First-principles data

Q: What does TPSS give for a cadmium-on-aluminum substitution (Cd_Al) (site 3 of 4) in kyanite (Al₂SiO₅) (1 out of 8)?
A: The total spin moment m_s of the cell is 1 Bohr magnetons and the highest spin moment of any atom is 0.211 Bohr magnetons.

Q: What does rev-vdW-DF2 give for a neutral vacant silicon site (Va_Si) (next to 9 Si, 3 Ti and 2 W) in TiWSi₄ (F222, No. 22) (36-site supercell, all Δμ = 0 relative to the elemental phases) (remark: doubtful: it includes the strain energy of another functional's geometry)?
A: The E_f is 1.27 eV.

Task: estimate the DFT (PBEsol) result for neutral interstitial lithium (Liᵢ) in Sm-type Li (48-site supercell, all Δμ = 0 relative to the elemental phases).
Answer: E_f 0.65 eV

Q: What does PBE0 give for a neutral indium-on-tantalum antisite (In_Ta) in monoclinic InTaO₄ (24 atoms/cell)?
A: The theoretical largest energy gap near the Fermi level is 3.773 eV, the theoretical energy of the lowest unoccupied state relative to the highest occupied state is 1.582 eV, the total spin moment m_s of the cell is 2 Bohr magnetons and the highest spin moment of any atom is 0.673 Bohr magnetons.

Q: What does DFT (PBE) give for Sc5GaN6 (P2/m)?
A: The atomic volume is 11.3 Å^3/atom.

Q: What does DFT (PBE) give for Ca₂OsH₆ (Fm-3m, No. 225)?
A: The formation energy per atom is -0.60 eV/atom.

Experiment gives BaRuO3 (Pm-3m) a = 4.006 Å (powder X-ray diffraction).
Task: estimate the DFT (PBEsol) result for cubic perovskite BaRuO₃.
Answer: a 3.975 Å

Task: estimate the DFT (PBE) result for Ge substituting for Sn in Cs2SnI6 (Fm-3m) (1 in 4).
Answer: a 12.00 Å, average distance from the dopant site to its 6 nearest neighbors 2.793 Å and change in average atomic volume -1.151 %

Q: What does DFT (r2SCAN) give for Hf₂GeN₄ (Imma, No. 74)?
A: The average electron effective mass is 0.45 m_0.

Q: What does PBEsol+D3(BJ) give for a fluorine-on-oxygen substitution (F_O) in α-LiAlO₂ (R-3m, No. 166) (-0.75% equibiaxial strain in (0001) ∥ cubic {111}, replacing 1 in every 14) (remark: doubtful: it includes the strain energy of another functional's geometry)?
A: The ΔE_sub is 3.88 eV.

Q: What does DFT (PBE) give for Cu substituting for Zn in a sheet of MgZnCl4 (16.7% Cu)?
A: The total spin moment m_s of the cell is 1 Bohr magnetons and the highest spin moment of any atom is 0.529 Bohr magnetons.

Q: What does HSE06@PBE give for a free-standing 2D crystal of Nb₂SeS₃Br₄ (Cm, No. 8) (number of layers: 1)?
A: The E_vac − E_VBM is 5.90 eV.

Task: estimate the DFT (r2SCAN) result for the (10-10) surface of MoN (P63/mmc) (9.9 Å film) (remark: doubtful: it includes the strain energy of another functional's geometry).
Answer: specific surface energy 2.14 J m-2

Q: What does DFT (LDA) give for a free-standing 2D crystal of BiVC₂ (P6₃mc, No. 186) (number of layers: 2) (remark: doubtful: so small a gap may close between the k-points)?
A: The theoretical energy band gap is 0.03 eV.

Task: estimate the DFT (LDA) result for RbC₈(10-10) (P6/mmm, No. 191) (12.9-Å-thick slab).
Answer: density of electronic states g(E) within roughly 0.2 eV on either side of the Fermi level 0.537 states/eV per atom

Q: What does DFT (PBEsol) give for a (11-20) thin film of TaC (approx. thickness 11 Å, P instead of the outermost C)?
A: The mean distance to the closest neighbouring atom is 2.249 Å, the out-of-plane distance between the outermost atoms is 10.08 Å and the distance from a substituted site to the nearest host atom in the film is 2.559 Å.

Q: What does DFT (LDA) give for a silicon-on-phosphorus substitution (Si_P) (site 1 of 5) in Ga₄AlP₅ (R3m, No. 160) (6.67% Si doping)?
A: The a is 3.832 Å, the lattice parameter c is 46.80 Å, the average distance from the dopant site to its 4 nearest neighbors is 2.351 Å and the change in average atomic volume is 0.491 %.

Task: estimate the AM05 result for CaF2-type CoSi₂(111) (9.2-Å-thick slab) (remark: doubtful: it includes the strain energy of another functional's geometry).
Answer: specific surface energy 1.84 J m-2

As measured, GeS (orthorhombic (GeS-type, Pnma)) has an ionisation energy of 5.7 eV (photoemission).
Q: What does DFT (LDA) give for a free-standing 2D crystal of orthorhombic GeS (number of layers: 1)?
A: The E_vac − E_VBM is 5.37 eV.

Task: estimate the DFT (PBE) result for a neutral vacant aluminum site (Va_Al) (12-fold site) in IrCuAl₂ (Cmme, No. 67) (32-site supercell, all Δμ = 0 relative to the elemental phases).
Answer: E_f 2.10 eV

Task: estimate the PW91+SOC result for a boron-on-carbon substitution (B_C) in Nb₂CAs MAX phase (25% B doping).
Answer: density of electronic states g(E) within roughly 0.4 eV on either side of the Fermi level 0.323 states/eV per atom

Task: estimate the r²SCAN+SOC result for a neutral vacant tantalum site (Va_Ta) in TaSTe (I-4m2, No. 119) (24-site supercell, all Δμ = 0 relative to the elemental phases) (remark: doubtful: it includes the strain energy of another functional's geometry).
Answer: E_f 2.27 eV

Q: What does DFT (LDA) give for HfTiSn₂S₅Se₃ (Pm, No. 6) (remark: doubtful: it includes the strain energy of another functional's geometry)?
A: The ΔE_mix vs. Pm Ti₂Sn₂S₅Se₃ and Pm Hf₂Sn₂S₅Se₃ is -1.441 meV atom⁻¹.

Task: estimate the DFT (LDA) result for a free-standing 2D crystal of SrBiS₂F (P4/nmm, No. 129) (number of layers: 1).
Answer: E_vac − E_VBM 5.42 eV